Calculated properties

(PCl3)(PIBr2Cl2) [Cm] | r2SCAN+D4 | magnetic moment 0.0 μB/atom
strontium iron oxide SrFe<sub>2</sub>O<sub>4</sub> [Pmna, no. 53] | r2SCAN+U | magnetic moment 0.0 μB/atom
cesium hexabromoniobate(V) (CsNbBr<sub>6</sub>) [F-43m, no. 216] | r²SCAN | density 3.70 g/cm³ | energy above competing phases 13 meV/atom | cohesive energy 3.21 eV/atom
niobium molybdenum hydride NbMoH<sub>2</sub> [Pmna, no. 53], spin-restricted | r²SCAN | formation energy 0.0 eV/atom
Y6PdI10 [P-1] | HSE06 | theoretical band gap 0.8 eV
gold indium telluride AuInTe<sub>2</sub> [I-42m, no. 121] | r2SCAN+rVV10 | shear modulus 9 GPa | Young's modulus 24 GPa
intermetallic Co<sub>3</sub>In<sub>2</sub>Sn [P6/mmm, no. 191] | GGA-PBEsol | volume 17 Å³/atom
intermetallic LiTiIrSn [F-43m, no. 216] | HSE06 | theoretical band gap 1.7 eV
KAu<sub>3</sub>Po<sub>2</sub> [P-3m1, no. 164] | HSE06 | theoretical least direct gap 1.67 eV
zirconium iron nickel silicide Zr<sub>2</sub>FeNiSi<sub>2</sub> [P-62m, no. 189], spin-restricted | r²SCAN | shear modulus 94 GPa | Young's modulus 241 GPa
intermetallic MgAuIn [F-43m, no. 216] | r²SCAN | bulk modulus 74 GPa
intermetallic Mg<sub>2</sub>Sn<sub>5</sub> [I-4m2, no. 119] | r²SCAN | formation energy 0.1 eV/atom
BN [F-43m] | GGA-PBE | shear modulus 381 GPa | Young's modulus 852 GPa [measured: shear modulus 405 GPa (cubic, polycrystal, 298 K, binderless sintered, grain size 2-12 um), Young's modulus 900 GPa (cubic, polycrystal, sintered)]
Ti2Cu2In [P4/mbm] | r²SCAN | formation energy -0.2 eV/atom
lead indium niobate (Pb<sub>2</sub>InNbO<sub>6</sub>) [R3, no. 146] | r²SCAN | density 8.57 g/cm³ | energy above competing phases 28 meV/atom | cohesive energy 5.15 eV/atom
barium nickel selenide BaNi<sub>4</sub>Se<sub>6</sub> [C2/m, no. 12] | r²SCAN | magnetic moment 0.0 μB/atom
Rb<sub>2</sub>Gd<sub>3</sub>AsS<sub>4</sub> [R3m, no. 160] | GGA-PBE | volume 28 Å³/atom
cubic lanthanum titanium trioxide | r²SCAN | formation energy -3.5 eV/atom
W3MoSi8 [C222] | r²SCAN | bulk modulus 232 GPa
KTaO3 [Ima2] | HSE06 | theoretical band gap 5.3 eV [measured: KTaO3 (Pm-3m): band gap 3.5 eV (n-type)]
ZnGaP<sub>2</sub>N<sub>5</sub> [Cc, no. 9] | r²SCAN | theoretical least direct gap 4.58 eV
cesium rubidium gold germanide Cs<sub>2</sub>RbAuGe<sub>4</sub> [Pmmn, no. 59] | r2SCAN+rVV10 | shear modulus 10 GPa | Young's modulus 25 GPa
NiSi(OH)<sub>6</sub> [R3, no. 146] | r2SCAN+U+rVV10 | formation energy -1.5 eV/atom
anatase (titanium dioxide) | r²SCAN | magnetic moment 0.0 μB/atom
KU<sub>4</sub>O<sub>9</sub>(OH)<sub>3</sub> [R3, no. 146] | r2SCAN+U | formation energy -2.8 eV/atom
AgGaSi<sub>2</sub>P<sub>4</sub> [I-42m, no. 121] | HSEsol | magnetic moment 0.0 μB/atom
Cs<sub>2</sub>CrI<sub>3</sub>Br [Fmm2, no. 42] | r2SCAN+U | theoretical least direct gap 2.37 eV
silver thiophosphate (Ag<sub>3</sub>PS<sub>4</sub>) [C2, no. 5] | HSE06 | theoretical least direct gap 2.72 eV [measured: Ag3PS4 (Pmn21): optical gap 2.43 eV (at room temperature, by diffuse reflectance)]
Co<sub>3</sub>Pt<sub>2</sub>O<sub>6</sub>(OH)<sub>4</sub> [P-1, no. 2] | r²SCAN | magnetic moment 0.0 μB/atom
CsAsO<sub>3</sub> [Pbcm, no. 57] | r2SCAN+rVV10 | theoretical least direct gap 3.92 eV
K3Mg2PCl4 [R-3m] | r2SCAN+rVV10 | density 2.06 g/cm³ | energy above competing phases 51 meV/atom | cohesive energy 3.39 eV/atom
sodium actinium sulfide NaAcS<sub>2</sub> [R-3m, no. 166] | HSE06 | volume 27 Å³/atom